| Crystal | Symmetry | Case | experiment | Functional | Remark | Result |
|---|---|---|---|---|---|---|
| ordered InP0.2As0.8 | I4/mmm, No. 139 | - | - | PBEsol | - | volume 22.1 Å³/atom |
| TiRu3Al2 | Cmmm, No. 65 | - | - | HSE06 | doubtful: it includes the strain energy of another functional's geometry | formation energy -0.93 eV/atom |
| ZrIr2Ni | P4/mmm, No. 123 | - | - | PBEsol+DMFT | - | largest lasting moment of a d shell in the paramagnet 0.132 μB; largest instantaneous moment of a d shell 1.067 μB |
| UFe8Al4 | I4/mmm | Co substituting for Fe (site 2 of 2), 6.25% Co | - | PBEsol+SOC | doubtful: differences from other cells or methods may come from unequal k-meshes, smearings or other settings | net spin moment of the cell 20.62 μB |
| RbAmO2F2 | R-3m, No. 166 | (11-20)-oriented surface, 4.2 Å film | - | PBEsol | - | surface energy 0.23 J/m2 |
| Sc2PbZrO6 | R3, No. 146 | - | - | M06-HF | - | calculated widest gap near the Fermi level 10.73 eV; calculated gap between filled and empty levels 10.73 eV |
| ZrPd7As2 | I4/mmm, No. 139 | - | - | PBEsol | - | volume 16.1 Å³/atom |
| Zr2TiGa2 | P4/mbm, No. 127 | - | - | HSE06 | doubtful: it includes the strain energy of another functional's geometry | formation energy -0.62 eV/atom |
| Fe5Ge3 | Im-3m, No. 229 | - | - | mBEEF | doubtful: it includes the strain energy of another functional's geometry | formation energy 0.01 eV/atom |
| La3NbO7 | Cmcm | - | a = 11.176, b = 7.639, c = 7.761 Å (polycrystal, X-ray diffraction, on the paper's own axes) | r²SCAN | - | lattice constant a 11.19 Å; lattice constant b 7.561 Å; lattice constant c 7.785 Å |
| PdAuCuSn4 | P2/m, No. 10 | - | - | HSE06 | - | formation energy -0.22 eV/atom |
| Fe3As | P63/mmc, No. 194 | (10-10)-oriented surface, 8.7 Å film | - | PBEsol | - | density of states within about 0.2 eV of the Fermi level 0.751 states/eV per atom; spin polarisation near the Fermi level -3.05 %; largest spin moment on one atom 2.510 μB |